DFT results

Task: estimate the GGA-PBEsol result for ZrMo in Pm-3m (remark: doubtful).
Answer: electrical resistivity at 300 K 31.4 μΩ cm

Q: What does r²SCAN give for hexagonal WC in P-6m2 (+2.25% biaxial strain in the (10-10) plane, other dimensions held) (remark: without LO-TO splitting)?
A: The maximum zone-center phonon frequency (no LO-TO splitting) is 582 cm⁻¹.

Task: estimate the HSE06@PBE result for stishovite (silica) (-3.6% uniaxial strain along [110]).
Answer: calculated minimum direct band gap 7.773 eV
Experiment gives unstrained SiO2 (P42/mnm) an optical gap of 8.75 eV (single crystal, 290 K, optical absorption threshold).

Q: What does revTPSS give for hexagonal close-packed zinc?
A: The density of states within about 0.4 eV of the Fermi energy is 0.223 states/eV per atom.

Q: What does GGA-PBEsol give for HfTa3C4 in Pm-3m (remark: doubtful)?
A: The excess enthalpy over a mechanical mixture of Fm-3m TaC and Fm-3m HfC is -24.58 meV per atom.

Task: estimate the PET-OMAD-S (machine-learned potential) result for Sc2GaC2 in I4/mmm.
Answer: volume per atom 13.4 Å3/atom

Q: What does rigid-ion Morse (force field) give for tetragonal rutile tin dioxide?
A: The wavenumber of the lowest-lying optical phonon at the Brillouin zone centre (negative if imaginary) is 171.3 cm⁻¹.

Q: What does r²SCAN give for TiHfCAs in P4/mmm?
A: The Debye temperature derived from elastic moduli is 473.6 K.

Task: estimate the r²SCAN result for rock-salt HfN in Fm-3m (-3.6% biaxial strain in the (110) plane).
Answer: volume per atom 11.1 Å3/atom
In the lab, unstrained HfN (Fm-3m) shows a volume of 11.53 Å³/atom (diffraction).

Q: What does GGA-PBE give for InGaN2 in R-3m (+3% uniaxial strain along [0001])?
A: The calculated electronic band gap is 0.45 eV.
In experiments on In0.5Ga0.5N (alloy, wurtzite, P63mc), the band gap is 1.75 eV (film, 295 K, optical absorption).

Q: What does EAM (force field) give for NiAg2Al in F-43m?
A: The volume per atom is 15.9 Å3/atom.

Q: What does PET-OMAD-S (machine-learned potential) give for PbFCl-type BaFI (remark: without LO-TO splitting)?
A: The maximum zone-center phonon frequency (no LO-TO splitting) is 234 cm⁻¹.

Task: estimate the PET-OMAD-S (machine-learned potential) result for Mg5Al3 in Amm2.
Answer: Debye temperature derived from elastic moduli 247.2 K

Task: estimate the LAK result for fluorite-type strontium chloride in Fm-3m (+1% biaxial strain in the (001) plane).
Answer: volume per atom 29.1 Å3/atom
As measured, unstrained SrCl2 (Fm-3m) has a volume of 28.23 Å³/atom (diffraction).

Q: What does GGA-PBEsol give for YAg2Al in Fm-3m?
A: The volume per atom is 19.1 Å3/atom.

Task: estimate the RPBE result for GeSi3 in Fmm2 (+2% uniaxial strain along [100]).
Answer: volume per atom 23.2 Å3/atom